KNiAu3C6N6 (P312): theory against experiment

### Lattice constant a
| source | value | notes |
|---|---|---|
| r²SCAN | 6.808 Å | calculated |
| HSE06 | 7.168 Å | calculated |
| experiment | 6.753 Å | 100 K, X-ray diffraction |

### Lattice constant c
| source | value | notes |
|---|---|---|
| HSE06 | 7.455 Å | calculated |
| r²SCAN | 7.676 Å | calculated |
| experiment | 7.752 Å | 100 K, X-ray diffraction |